Sc5Sn (space group Cmcm) by r2SCAN -> formation energy -0.31 eV/atom
Cu5Si2 (space group Cmcm), (1 9 1) face by r2SCAN -> adsorption energy of H by r2SCAN -0.36 eV
Sr3Bi2O (space group Cmcm), (150) surface by the study of adsorption in HSE06+D4 (starting from r2SCAN's structures) -> adsorption energy of H by HSE06+D4 -0.37 eV
ordered Zr0.125Ti0.875O2 (space group Immm) by r2SCANh -> formation energy -3.38 eV/atom
CaGe2O5 (space group Cmce) by r2SCAN+rVV10 -> density 5.11 g/cm³, energy above competing phases 98 meV/atom, cohesive energy 5.33 eV/atom; vs lab value: CaGe2O5 (phase not stated): density 4.86 g/cm³
cubic GaMo4S8 by r2SCAN -> volume 18.1 Å³/atom; vs lab value: volume 17.77 Å³/atom (diffraction)
BMg (space group Cmcm) by r2SCAN -> shear modulus 78 GPa, Young's modulus 181 GPa
Ca2CdP2 (space group Cmc21) by the study of doping limits (r2SCAN, against HSE06's band edges) -> n-type doping limit below the conduction-band bottom 0.353 eV, p-type doping limit above the valence-band top 0.23 eV
M'-type O4TaY by HSE06 -> calculated least direct gap 6.12 eV, calculated band gap with spin-orbit coupling 5.69 eV; vs lab value: optical gap 5.1 eV (at an unstated temperature, from absorption and luminescence, on a powder); O4TaY (C2/c): band gap 5.0 eV (transmittance)
BaHfN2 (space group P4/nmm), K substitutional on Ba (K_Ba) by the study of a defect (r2SCAN, against HSE06's band edges) -> defect's formation energy in mid-gap, under the growth that favours it 0.95 eV
BeCu7 (space group Fm-3m) by r2SCAN -> formation energy 0.01 eV/atom
Ba3Au3Zn (space group C2/m) by r2SCAN+rVV10 -> net magnetic moment 0.00 μB/atom
stannite CuInS4Zn2 (space group I-42m) by r2SCAN -> net magnetic moment 0.00 μB/atom
ordered In0.25Al0.75As (space group P-43m) by r2SCAN+rVV10 -> net magnetic moment 0.00 μB/atom
Ca2CrO6W (space group P-1) by r2SCAN+U -> formation energy -2.77 eV/atom
Ta3Al (space group Pm-3n), (100) surface by r2SCAN (remark: on (100), with the saddle 0.77 eV below the gas) -> barrier to splitting gaseous H2O in r2SCAN 0.00 eV